First-principles data

Compound  Symmetry  experimental value  Method  Result
Pd2PtCu4  Immm, no. 71  -  r²SCAN  DOS(EF) 0.36 per eV per atom
Ba2CrSbO6  Fm-3m, no. 225  -  r2SCAN+U  shear modulus G 111 GPa; Young modulus 271 GPa; Poisson's ratio 0.22; ρ_calc 6.89 g cm⁻³; bulk modulus 162 GPa; Ranganathan–Ostoja-Starzewski anisotropy index 0.02
MgZn2IrO6  R3, no. 146  -  r²SCAN  energy separation to the next valence band of the same spin 0.12 eV
KSi2P3  C2/c, no. 15  volume 22.44 Å³/atom (296 K, diffraction)  r²SCAN  cell volume per atom 22.6 A^3/atom
LaPuCl6  P-6, no. 174  -  r2SCAN+U  m(Pu) 4.80 μ_B
KPa(AsO4)2  P-3m1, no. 164  -  HSE  theoretical Eg^dir 4.53 eV; bandgap calculated with spin–orbit coupling (SOC) 4.39 eV; theoretical min. direct gap (incl. SOC) 4.40 eV
Sr4Pd5Zn3  P-6m2, no. 187  -  r²SCAN  shear modulus G 22.1 GPa; Young modulus 58.7 GPa; Poisson's ratio 0.33; ρ_calc 6.26 g cm⁻³; bulk modulus 51.9 GPa; Ranganathan–Ostoja-Starzewski anisotropy index 0.38
NaNi(SO4)F  C2/c, no. 15  -  HSE  theoretical band gap Eg 5.76 eV
Y(SH)2I  P21/m, no. 11  -  r2SCAN+rVV10 shifted to the HSE06 gap  direct absorption edge (α = 1 μm⁻¹) 3.84 eV; theoretical absorption onset relative to the band gap 0.72 eV; direct absorption edge (α = 10 μm⁻¹) 4.15 eV; optical absorption coefficient for vertical transitions at a wavelength of 589 nm 0.00 per μm; photovoltaic efficiency limit of a 0.5 μm film from direct optical transitions 0.4 %
ordered MnGa0.5Al0.5  Pmmm, no. 47  -  r²SCAN  number of electrons in occupied 3p states per Al atom 2.5; band center ε_3p − EF of occupied Al states -3.74 eV
GdCrB4  Pbam  -  r²SCAN  average Bader volume of Gd 14.2 Å^3; average Bader volume of Cr 9.5 Å^3; average Bader volume of B 9.1 Å^3
Cs2NaErF6  Fm-3m  -  r²SCAN  me* 0.46 mₑ